{"formula": "LiNiP", "sg": "P4/nmm", "xc": "PBE", "DOS within ~0.2 eV of E_F [states/eV per atom]": 0.697}
{"formula": "dhcp Al", "case": "+2% biaxial strain in the (0001) plane", "xc": "PBEsol", "volume per atom [Å³ per atom]": 16.7, "experiment": "unstrained Al (Fm-3m): volume 16.60 Å³/atom (diffraction)"}
{"formula": "CaF2", "sg": "Fm-3m", "xc": "rev-vdW-DF2", "volume per atom [Å³ per atom]": 13.6, "experiment": "volume 13.59 Å³/atom (298 K, diffraction)"}
{"formula": "lead tin telluride Pb4SnTe5", "sg": "C2/m, no. 12", "xc": "GFN1-xTB (tight binding)", "volume per atom [Å³ per atom]": 29.0}